compound	space group	system	theory	remark	result	experiment
Th3Cd2C	Cmmm	-	r²SCAN	-	root-mean-square Fermi velocity 4.62 10⁵ m/s	-
Ba$_{3}$Hg$_{2}$	P4/mbm	-	r²SCAN	-	formation energy -0.4 eV per atom	-
CaHISe	Ima2	-	r²SCAN	-	change of the mean refractive index with pressure 57.22 10⁻³ per GPa; largest stress-optic coefficient 7.21 per TPa; largest acousto-optic figure of merit for longitudinal sound 78.16 10⁻¹⁵ s³/kg; largest Brillouin figure n⁷p²/ρv 614.7 10⁻⁹ m² s/kg	-
CuLi$_{3}$O$_{2}$	R$\bar{3}$m	-	HSE	-	calculated band gap 3.6 eV	-
Cl$_{3}$N$_{3}$Ti	Cm	-	r2SCAN+rVV10	-	volume 19 Å³ per atom	-
P$_{2}$SrZn$_{2}$	P$\bar{3}$m1	carriers: both	a thermal average over PBEsol's bands (fitted to HSE06's, with spin-orbit coupling)	-	holes' conductivity mass on HSE06's bands 0.419 mₑ	-
LiMoO$_{6}$V	R3	-	r2SCAN+rVV10	-	density 4.28 g/cm³; energy above competing phases 34 meV/atom; cohesive energy 5.62 eV/atom	-
BaRhP	P213	-	PBEsol, quasi-harmonic to first order	-	mean linear thermal expansion at 300 K by PBEsol 8.4 10⁻⁶/K; mean linear thermal expansion from 300 to 1000 K by PBEsol 8.9 10⁻⁶/K; mean Grüneisen parameter at 300 K by PBEsol 1.30; thermal pressure coefficient at 300 K by PBEsol 2.26 MPa/K	-
K2NaBP2	R-3m	-	r2SCAN+rVV10	-	calculated band gap 1.8 eV	-
rhombohedral Bi$_{2}$Te$_{3}$	-	-	HSE	-	calculated least direct gap 0.86 eV	smallest direct gap = 0.18 eV
rhombohedral perovskite GaLaO$_{3}$	-	temperature: 300, grain: 20	r²SCAN	-	lattice thermal conductivity in its best direction at 300 K by the Boltzmann equation in r2SCAN 4.09 W/(m K); mean lattice thermal conductivity with one isotope of each element at 300 K by the Boltzmann equation in r2SCAN 3.51 W/(m K); share of the heat-carrying phonons' scattering that is by four-phonon collisions at 300 K by the Boltzmann equation in r2SCAN 17 %; free path beyond which half of the heat is carried at 300 K by the Boltzmann equation in r2SCAN 3.0 nm	-
O$_{4}$PtU	C2/m	-	HSE	-	calculated band gap 2.0 eV	-
Pd$_{2}$SSe$_{2}$	Cmc2$_{1}$	-	HSE06 with spin-orbit coupling	-	excess of the least direct gap over the band gap by HSE06 with spin-orbit coupling 0.16 eV; narrowing of HSE06's band gap by spin-orbit coupling 0.00 eV	-
ClF$_{6}$NO$_{2}$	Cmc2$_{1}$	-	HSE	-	calculated band gap 5.2 eV	-
AlP$_{2}$RbZn	P3m1	-	r²SCAN	-	volume 23 Å³ per atom	-
LiMg2Ga	Fm-3m	-	GGA-PBEsol	-	phonon-limited resistivity at 300 K along the best direction 24.97 μΩ cm; ratio of the highest to the lowest resistivity by direction 1.00; phonon-limited resistivity at 77 K by Ziman's formula 4.38 μΩ cm; rise of the phonon-limited resistivity with temperature at 300 K 0.36 % per K; Drude lifetime of the electrons at 300 K 10.6 fs; plasma energy in PBEsol 4.30 eV	-
Br$_{6}$PtTe$_{2}$	P$\bar{1}$	-	rev-vdW-DF2	-	volume 33 Å³ per atom	-
BaS$_{4}$Sb$_{2}$	P2$_{1}$	-	r2SCAN+rVV10	-	volume 28 Å³ per atom	BaS4Sb2 (P21/c): volume = 26.58 Å³/atom (diffraction)
PbS	Cmcm	-	r2SCAN, of the electrons alone, at long wavelengths	-	refractive index 3.374; birefringence 0.726	PbS (galena, Fm-3m): refractive index = 4.3 (at 589 nm)
Mg$_{2}$Se$_{5}$Zn$_{3}$	R3m	start: r²SCAN	G0W0@r2SCAN	-	least direct gap by G0W0 from r2SCAN 3.03 eV; excess of the least direct gap over the band gap by G0W0 from r2SCAN 0.00 eV	-
BiO$_{4}$P	P2$_{1}$/m	-	G0W0@r2SCAN (with r2SCAN's spin-orbit coupling added)	-	calculated least direct gap by G0W0 with spin-orbit coupling 5.65 eV; calculated excess of the least direct gap over the band gap by G0W0 with spin-orbit coupling 0.16 eV	-
Al$_{3}$Ge$_{4}$La$_{2}$	Cmce	-	r²SCAN	-	formation energy -0.5 eV per atom	-
LaMo2B6	Immm	-	r²SCAN	-	density 6.80 g/cm³; cohesive energy 6.33 eV/atom; states at Fermi level 0.32 per eV per atom	-
LaCrF6	R-3	-	GGA-PBEsol	the magnetic order is undecided	magnetic moment 0.0 μB per atom	-
Cu$_{2}$LuS$_{4}$Y	P3m1	-	r²SCAN	-	calculated band gap 1.6 eV	-
Br$_{6}$GePb$_{2}$	P31m	-	r2SCAN+rVV10	-	formation energy -0.9 eV per atom	-
CuNaS	P6$_{3}$/mmc	-	r²SCAN	-	density 3.71 g/cm³; energy above competing phases 12 meV/atom; cohesive energy 3.44 eV/atom	-
BaBiO$_{6}$SrTa	P2$_{1}$	-	r²SCAN	-	calculated band gap 3.3 eV	-
Cs2NaAsBr6	Fm-3m, No. 225	-	r2SCAN+rVV10	-	formation energy -1.4 eV per atom	-
LiO$_{3}$Sb	R3c	-	DD-r2SCANH with spin-orbit coupling	-	excess of the least direct gap over the band gap by DD-r2SCANH 0.11 eV	-
Ga$_{2}$RhY	Cmcm	-	r²SCAN	-	magnetic moment 0.0 μB per atom	-
BrLaO	P4/nmm	-	r²SCAN	-	formation energy -3.3 eV per atom	-